First-principles data

orthorhombic HGaO₂ (Pnnm, No. 58) by LDA (remark: doubtful: it includes the strain energy of another functional's geometry) → formation energy -1.89 eV/atom; vs lab value: HGaO2 (Pnma): formation enthalpy = -705.1 kJ/mol (powder, from solubility measurements and heat-capacity entropy)
CuAu-ordered GaP₀.₅As₀.₅ by GGA-PBEsol → calculated band gap 1.04 eV; vs lab value: GaP0.5As0.5 (alloy, F-43m): band gap = 2.0 eV (300 K)